r²SCAN gives YSe [P6₃mc, hexagonal] a volumetric mass density of 4.377 g/cc, an average distance from each atom to its closest neighbor of 2.769 angstrom, an a-axis length of 4.237 angstrom, a cell length c of 8.191 angstrom and a shortest distance between yttrium and a neighbouring atom of 2.769 angstrom. r²SCAN gives scheelite-type CaSeO₄ a volumetric mass density of 4.068 g/cc, an average distance from each atom to its closest neighbor of 1.788 angstrom, an a-axis length of 5.069 angstrom, a cell length c of 11.63 angstrom and a mean Se-site bond distance (CN = 4) of 1.656 angstrom. Measurements on it find a density of 3.93 g/cm³ (tetragonal) and a = 5.048, c = 11.664 Å (synchrotron X-ray powder diffraction). PBEsol predicts that UAl₂ [Fd3̄m, cubic] (uniaxial strain ∥ [001]: +1.6%) has a volumetric mass density of 8.684 g/cc, an average distance from each atom to its closest neighbor of 2.843 angstrom, a minimum distance from Al to its nearest neighbors of 2.687 angstrom, a maximum distance from Al to its first-shell neighbors of 2.711 angstrom and a mean lateral strain ε_lat of -0.191 %. Experiment gives unstrained UAl2 (Fd-3m) a density of 8.1 g/cm³ (293 K). r²SCAN gives SrGeTe₂ [P4/mmm, tetragonal] a volumetric mass density of 5.240 g/cc, an average distance from each atom to its closest neighbor of 3.200 angstrom, an a-axis length of 4.525 angstrom, a cell length c of 6.430 angstrom and a mean Sr-site bond distance (CN = 6) of 3.205 angstrom. r²SCAN predicts that Rb₂HgF₆ [Fm3̄m, cubic] (uniaxial strain ∥ [001]: +0.8%) has a volumetric mass density of 5.052 g/cc, an average distance from each atom to its closest neighbor of 2.301 angstrom, a minimum distance from Hg to its nearest neighbors of 2.086 angstrom, a maximum distance from Hg to its first-shell neighbors of 2.108 angstrom and a mean lateral strain ε_lat of -0.422 %. PBEsol predicts that La₄AgZn₂Al [C2/m, monoclinic] (C2/m configuration) has a volumetric mass density of 6.597 g/cc, an average distance from each atom to its closest neighbor of 3.188 angstrom, an a-axis length of 9.110 angstrom, a length of lattice vector b of 15.83 angstrom, a cell length c of 9.105 angstrom and a β angle of the conventional unit cell of 109.1 °. rVV10 predicts that C₂H₄As₄ [Cc, monoclinic] has a volumetric mass density of 3.392 g/cc, an average distance from each atom to its closest neighbor of 1.567 angstrom, an a-axis length of 6.251 angstrom, a length of lattice vector b of 15.11 angstrom, a cell length c of 6.842 angstrom and a β angle of the conventional unit cell of 96.76 °. PBEsol predicts that NbWOs₆ [P3̄m1, trigonal] has a volumetric mass density of 20.27 g/cc, an average distance from each atom to its closest neighbor of 2.685 angstrom, an a-axis length of 5.518 angstrom, a cell length c of 8.810 angstrom and a mean Os-site bond distance (CN = 12) of 2.738 angstrom. rev-vdW-DF2 gives HgTe [P3̄m1, trigonal] a volumetric mass density of 7.935 g/cc, an average distance from each atom to its closest neighbor of 2.848 angstrom, an a-axis length of 4.660 angstrom and a mean Hg-site bond distance (CN = 7) of 3.184 angstrom. As measured, HgTe (cubic, F-43m) has a density of 8.09 g/cm³. r²SCAN gives ZnAl₃AsTe₄ [P1, triclinic] a volumetric mass density of 4.635 g/cc, an average distance from each atom to its closest neighbor of 2.535 angstrom, an a-axis length of 7.262 angstrom, a length of lattice vector b of 7.272 angstrom, a cell length c of 11.12 angstrom and a mean Al-site bond distance (CN = 4) of 2.600 angstrom. r²SCAN predicts that In4BiSe3 [I4/mmm] has a volumetric mass density of 7.073 g/cc, an average distance from each atom to its closest neighbor of 2.922 angstrom, an a-axis length of 5.997 angstrom, a cell length c of 11.82 angstrom and a mean Se-site bond distance (CN = 6) of 2.973 angstrom. PBEsol predicts that Li2BaSiO4 [I-42m] has a volumetric mass density of 4.147 g/cc, an average distance from each atom to its closest neighbor of 1.882 angstrom, an a-axis length of 5.285 angstrom, a cell length c of 6.975 angstrom and a mean Si-site bond distance (CN = 4) of 1.657 angstrom. r²SCAN gives CoPt [Amm2] a volumetric mass density of 15.79 g/cc, an average distance from each atom to its closest neighbor of 2.612 angstrom, an a-axis length of 4.292 angstrom, a length of lattice vector b of 8.016 angstrom, a cell length c of 4.660 angstrom and a mean Co-site bond distance (CN = 12) of 2.655 angstrom. In the lab, CoPt (P4/mmm) shows a density of 15.7 g/cm³ (permanent-magnet alloy, 76.7 wt% Pt). HSE06 predicts that AlB₆P₇ [R3, rhombohedral] has a volumetric mass density of 2.896 g/cc, an average distance from each atom to its closest neighbor of 1.984 angstrom, an a-axis length of 8.706 angstrom, a cell length c of 8.089 angstrom and a mean first-shell distance ⟨R⟩ for the P site of 1.977 angstrom. r²SCAN gives NaCl-type InP (biaxially strained by -0.5% in the (001) plane) a volumetric mass density of 5.873 g/cc, an average distance from each atom to its closest neighbor of 2.734 angstrom, a minimum distance from P to its nearest neighbors of 2.734 angstrom, a maximum distance from P to its first-shell neighbors of 2.757 angstrom and an ε⊥ (normal to the (001) plane) of 0.309 %. In the lab, unstrained InP (cubic, F-43m) shows a density of 4.81 g/cm³ (300 K). r²SCAN gives Sr₂SiTeSe₃ [P2₁/m, monoclinic] a volumetric mass density of 4.550 g/cc, an average distance from each atom to its closest neighbor of 2.557 angstrom, an a-axis length of 7.042 angstrom, a length of lattice vector b of 7.054 angstrom, a cell length c of 8.722 angstrom and a β angle of the conventional unit cell of 106.9 °. r²SCAN gives Zn₂Hg₂S₃Te [Pmmm, orthorhombic] a volumetric mass density of 7.514 g/cc, an average distance from each atom to its closest neighbor of 2.676 angstrom, an a-axis length of 3.884 angstrom, a length of lattice vector b of 5.471 angstrom, a cell length c of 7.859 angstrom and a mean Zn-site bond distance (CN = 6) of 2.755 angstrom. PBEsol predicts that Co₄Ag₃ [R3̄m, rhombohedral] has a volumetric mass density of 10.02 g/cc, an average distance from each atom to its closest neighbor of 2.491 angstrom, an a-axis length of 2.654 angstrom, a cell length c of 45.62 angstrom and a mean Ag-site bond distance (CN = 12) of 2.729 angstrom. PBEsol gives ZnWSe₄ [Cc, monoclinic] a volumetric mass density of 6.981 g/cc, an average distance from each atom to its closest neighbor of 2.434 angstrom, an a-axis length of 10.86 angstrom, a length of lattice vector b of 13.11 angstrom, a cell length c of 8.625 angstrom and a β angle of the conventional unit cell of 118.9 °. r²SCAN gives Cu3Si2GeP6 [C2] a volumetric mass density of 3.911 g/cc, an average distance from each atom to its closest neighbor of 2.262 angstrom, an a-axis length of 12.33 angstrom, a length of lattice vector b of 5.046 angstrom, a cell length c of 7.553 angstrom and a β angle of the conventional unit cell of 114.1 °. r²SCAN gives Hf₂V₆SiGe₃ [C2, monoclinic] a volumetric mass density of 8.341 g/cc, an average distance from each atom to its closest neighbor of 2.530 angstrom, an a-axis length of 8.589 angstrom, a length of lattice vector b of 8.249 angstrom, a cell length c of 5.106 angstrom and a β angle of the conventional unit cell of 90.03 °. r²SCAN gives HfCuSn [P6̄2m, hexagonal] a volumetric mass density of 10.84 g/cc, an average distance from each atom to its closest neighbor of 2.701 angstrom, an a-axis length of 6.479 angstrom, a cell length c of 4.562 angstrom and a shortest distance between tin and a neighbouring atom of 2.575 angstrom. PBEsol predicts that FePt₃Pd₃ [Cm, monoclinic] has a volumetric mass density of 15.80 g/cc, an average distance from each atom to its closest neighbor of 2.680 angstrom, an a-axis length of 9.084 angstrom, a length of lattice vector b of 2.725 angstrom, a cell length c of 8.191 angstrom and a β angle of the conventional unit cell of 95.57 °. r²SCAN gives IrSn2 [C2/m] a volumetric mass density of 11.45 g/cc, an average distance from each atom to its closest neighbor of 2.709 angstrom, an a-axis length of 9.420 angstrom, a length of lattice vector b of 3.930 angstrom, a cell length c of 7.817 angstrom and a β angle of the conventional unit cell of 120.5 °. PBEsol gives Fe₆AlGe₂ [P6̄2m, hexagonal] a volumetric mass density of 7.928 g/cc, an average distance from each atom to its closest neighbor of 2.429 angstrom, an a-axis length of 6.794 angstrom, a cell length c of 2.658 angstrom and a mean Al-site bond distance (CN = 9) of 2.456 angstrom. HSE06 predicts that Pb₂CoNbO₆ [Fm3̄m, cubic] has a volumetric mass density of 9.270 g/cc, an average distance from each atom to its closest neighbor of 2.096 angstrom, an a-axis length of 7.800 angstrom and a mean Pb-site bond distance (CN = 12) of 2.758 angstrom. HSE06 predicts that NaHfPO₅ [C2/c, monoclinic] has a volumetric mass density of 5.122 g/cc, an average distance from each atom to its closest neighbor of 1.727 angstrom, an a-axis length of 6.985 angstrom, a length of lattice vector b of 8.658 angstrom and a β angle of the conventional unit cell of 115.8 °. r²SCAN predicts that Fe₅Ni₆Ge [C2/m, monoclinic] has a volumetric mass density of 8.599 g/cc, an average distance from each atom to its closest neighbor of 2.472 angstrom, an a-axis length of 12.33 angstrom, a length of lattice vector b of 5.096 angstrom, a cell length c of 4.327 angstrom and a β angle of the conventional unit cell of 91.03 °. HSE06 predicts that Sr2CdSb2 [Cmc21] has a volumetric mass density of 5.168 g/cc, an average distance from each atom to its closest neighbor of 3.070 angstrom, an a-axis length of 4.771 angstrom, a length of lattice vector b of 17.96 angstrom, a cell length c of 7.968 angstrom and a mean first-shell distance ⟨R⟩ for the Sr site of 3.388 angstrom. rVV10 gives Sr₃In₂O₄Te₂ [R3̄m, rhombohedral] a volumetric mass density of 5.864 g/cc, an average distance from each atom to its closest neighbor of 2.683 angstrom, an a-axis length of 3.656 angstrom, a cell length c of 59.57 angstrom and a mean In-site bond distance (CN = 6) of 3.048 angstrom. r²SCAN gives Cu6PbWTe8 [F-43m] a volumetric mass density of 6.722 g/cc, an average distance from each atom to its closest neighbor of 2.596 angstrom, an a-axis length of 12.10 angstrom and a mean Te-site bond distance (CN = 4) of 2.620 angstrom. r²SCAN predicts that TiMoCo₆ [P4/mmm, tetragonal] (P4/mmm atomic arrangement with 33% mixed pairs) has a volumetric mass density of 9.256 g/cc and an average distance from each atom to its closest neighbor of 2.497 angstrom.